Computed values

TASK predicts that an atomically thin sheet of GeSc2Se4 has a calculated energy gap of 0.44 eV.
rev-vdW-DF2 predicts that Cu4Sn2Te5S (Cm) has a calculated energy gap of 0.00 eV.
In the lab, Ba2ZnS3 (Pnma) shows a band gap of 3.18 eV (powder, optical absorption spectrum). evGW0@r²SCAN gives Ba2ZnS3 (Pnma) a calculated energy gap of 3.36 eV.
TASK predicts that Ga3Al2N3As2 (Cm) has a calculated energy gap of 0.24 eV.